Simulation summary

[r²SCAN] monoclinic V₂OF₅ [C2, #5], -3.6% equibiaxial strain in (001): length of lattice vector a = 8.396 Å, lattice parameter b = 4.966 Å, lattice parameter c = 5.329 Å, mass per unit volume = 3.771 g/cm^3, average nearest-neighbour interatomic distance = 1.865 Å, shortest F–neighbor distance in the first coordination shell = 1.924 Å
[r²SCAN] monoclinic barium bismuth oxide (Ba₂Bi₂O₅) [P2₁/c, #14], +1.5% uniaxial strain parallel to [010]: length of lattice vector a = 7.383 Å, lattice parameter b = 7.655 Å, lattice parameter c = 6.092 Å, mass per unit volume = 7.570 g/cm^3, average nearest-neighbour interatomic distance = 2.218 Å, shortest Ba–neighbor distance in the first coordination shell = 2.601 Å; vs measured: Ba2Bi2O5 (P21/c): a = 7.341, b = 7.579, c = 6.072 Å (synchrotron X-ray and neutron powder diffraction, on the paper's own axes)
[GGA-PBEsol] corundum-type Mg₄Ta₂O₉ [P-3c1, #165], P-3c1 site ordering, fraction of unlike pairs = 50%: length of lattice vector a = 5.159 Å, lattice parameter c = 14.01 Å, mass per unit volume = 6.201 g/cm^3, average nearest-neighbour interatomic distance = 1.968 Å; vs measured: Mg4Ta2O9 (P-3c1): a = 5.161, c = 14.043 Å
[r²SCAN] tetragonal In₂Al₂NAs₃ [P-4m2, #115]: length of lattice vector a = 3.976 Å, lattice parameter c = 11.16 Å, mass per unit volume = 4.919 g/cm^3, average nearest-neighbour interatomic distance = 2.371 Å
[r²SCAN] orthorhombic zirconium titanium silicide (ZrTiSi₂) [Pmm2, #25], P = 3 GPa: length of lattice vector a = 3.722 Å, lattice parameter b = 7.549 Å, lattice parameter c = 9.157 Å, mass per unit volume = 5.041 g/cm^3, average nearest-neighbour interatomic distance = 2.639 Å, shortest Ti–neighbor distance in the first coordination shell = 2.579 Å
[r²SCAN] rhombohedral Ga₇N₃As₄ [R3m, #160]: length of lattice vector a = 3.670 Å, lattice parameter c = 63.23 Å, mass per unit volume = 5.603 g/cm^3, average nearest-neighbour interatomic distance = 2.155 Å, shortest N–neighbor distance in the first coordination shell = 1.926 Å, maximum first-shell N–neighbour separation r_max = 2.187 Å
[r²SCAN] tetragonal calcium silver oxide (Ca₄AgO₅) [I4/m, #87]: length of lattice vector a = 7.586 Å, lattice parameter c = 4.729 Å, mass per unit volume = 4.249 g/cm^3, average nearest-neighbour interatomic distance = 2.365 Å
[GGA-PBEsol] trigonal RuNi₃Cu₂ intermetallic [P3m1, #156]: length of lattice vector a = 2.535 Å, lattice parameter c = 12.24 Å, mass per unit volume = 9.852 g/cm^3, average nearest-neighbour interatomic distance = 2.477 Å
[HSE] magnesium metagermanate ilmenite, -1% uniaxial strain parallel to [0001]: length of lattice vector a = 4.944 Å, lattice parameter c = 13.60 Å, mass per unit volume = 5.014 g/cm^3, average nearest-neighbour interatomic distance = 1.888 Å, shortest Ge–neighbor distance in the first coordination shell = 1.857 Å, maximum first-shell Ge–neighbour separation r_max = 1.944 Å; vs measured: unstrained MgGeO3 (R-3): a = 4.937, c = 13.741 Å (298 K, X-ray powder diffraction); unstrained MgGeO3 (ilmenite, R-3): density = 4.97 g/cm³
[r²SCAN] hexagonal vanadium disilicide, +0.5% equibiaxial strain in (11-20): length of lattice vector a = 4.549 Å, lattice parameter c = 6.353 Å, mass per unit volume = 4.702 g/cm^3, average nearest-neighbour interatomic distance = 2.482 Å, shortest V–neighbor distance in the first coordination shell = 2.499 Å, maximum first-shell V–neighbour separation r_max = 2.666 Å; vs measured: unstrained VSi2 (C40, P6222): density = 4.63 g/cm³; unstrained VSi2 (hexagonal, P6222): a = 4.6, c = 6.4 Å
[r²SCAN] rhombohedral Au₂Cu₃ intermetallic [R-3m, #166]: length of lattice vector a = 2.801 Å, lattice parameter c = 31.59 Å, mass per unit volume = 13.57 g/cm^3, average nearest-neighbour interatomic distance = 2.605 Å, minimum pair distance r_min around Au sites = 2.690 Å
[r²SCAN] cubic V₇Co intermetallic [Im-3m, #229]: length of lattice vector a = 5.876 Å, mass per unit volume = 6.802 g/cm^3, average nearest-neighbour interatomic distance = 2.544 Å
[r²SCAN] monoclinic VAu₄ intermetallic [C2/m, #12], +3% equibiaxial strain in (100) (remark: doubtful: the cells may be in different spin or electronic states, so their differences needn't come from the stated change): length of lattice vector a = 9.105 Å, lattice parameter c = 6.267 Å, average nearest-neighbour interatomic distance = 2.833 Å, shortest V–neighbor distance in the first coordination shell = 2.846 Å, maximum first-shell V–neighbour separation r_max = 2.946 Å, (100) out-of-plane strain = -3.906 %
[HSE] orthorhombic SnPb₂TeO₄Br₂ [Amm2, #38]: length of lattice vector a = 5.545 Å, lattice parameter b = 5.673 Å, lattice parameter c = 13.01 Å, mass per unit volume = 7.178 g/cm^3, average nearest-neighbour interatomic distance = 2.376 Å, shortest Te–neighbor distance in the first coordination shell = 1.993 Å
[r²SCAN+D3(BJ)] C7H10O5 [P1] (remark: doubtful): length of lattice vector a = 5.047 Å, lattice parameter c = 7.345 Å
[r²SCAN] tetragonal palladium gallium phosphide (Pd₅GaP) [P4/mmm, #123]: length of lattice vector a = 3.899 Å, lattice parameter c = 6.795 Å, mass per unit volume = 10.18 g/cm^3, average nearest-neighbour interatomic distance = 2.510 Å; vs measured: a = 3.871, c = 6.735 Å (tetragonal)
[r²SCAN] rhombohedral bismuth thallium fluoride (BiTlF₆) [R-3, #148]: length of lattice vector a = 5.412 Å, lattice parameter c = 16.11 Å, mass per unit volume = 6.427 g/cm^3, average nearest-neighbour interatomic distance = 2.187 Å
[r²SCAN+D3(BJ)] triclinic C₄H₅N₃O₂ [P1, #1]: length of lattice vector a = 3.918 Å, lattice parameter b = 5.652 Å, lattice parameter c = 6.061 Å, mass per unit volume = 1.624 g/cm^3, average nearest-neighbour interatomic distance = 1.171 Å, shortest H–neighbor distance in the first coordination shell = 1.079 Å; vs measured: a = 3.898, b = 5.723, c = 6.267 Å (single crystal, 104.8 K, single-crystal X-ray diffraction, on the paper's own axes)
[GGA-PBEsol] cubic ZrNbMn₄ intermetallic [F-43m, #216], noncoplanar tetrahedral spin state: length of lattice vector a = 6.819 Å, mass per unit volume = 8.461 g/cm^3, average nearest-neighbour interatomic distance = 2.548 Å
[r²SCAN] MgAg2GeSe4 [Fmm2]: length of lattice vector a = 8.230 Å, lattice parameter b = 8.230 Å, lattice parameter c = 12.21 Å, mass per unit volume = 5.049 g/cm^3, average nearest-neighbour interatomic distance = 2.475 Å
[r²SCAN] tetragonal Ba₆SiGeO₂ [I-42m, #121], +3% uniaxial strain parallel to [110]: length of lattice vector a = 7.652 Å, lattice parameter c = 10.71 Å, mass per unit volume = 5.069 g/cm^3, average nearest-neighbour interatomic distance = 2.861 Å, shortest Ge–neighbor distance in the first coordination shell = 3.427 Å, maximum first-shell Ge–neighbour separation r_max = 3.826 Å
[GGA-PBEsol] trigonal calcium zinc oxide (CaZn₂O₃) [P3m1, #156], P = 6 GPa: length of lattice vector a = 3.305 Å, lattice parameter c = 8.163 Å, mass per unit volume = 4.706 g/cm^3, average nearest-neighbour interatomic distance = 1.973 Å, shortest Zn–neighbor distance in the first coordination shell = 1.925 Å, maximum first-shell Zn–neighbour separation r_max = 2.000 Å
[GGA-PBEsol] Ge2N2O [Cmc21], -1% uniaxial strain along [010]: length of lattice vector a = 9.365 Å, lattice parameter b = 5.725 Å, lattice parameter c = 5.127 Å, mass per unit volume = 4.573 g/cm^3, average nearest-neighbour interatomic distance = 1.790 Å, shortest Ge–neighbor distance in the first coordination shell = 1.766 Å; vs measured: Ge2N2O (Cmc21): a = 9.312, b = 5.755, c = 5.105 Å (time-of-flight neutron diffraction, on the paper's own axes)
[r²SCAN] orthorhombic Ti₂MoGe₂Si₄ [C222, #21], -1.5% equibiaxial strain in (100): length of lattice vector a = 4.782 Å, lattice parameter b = 8.148 Å, lattice parameter c = 6.450 Å, mass per unit volume = 5.937 g/cm^3, average nearest-neighbour interatomic distance = 2.516 Å, shortest Ge–neighbor distance in the first coordination shell = 2.555 Å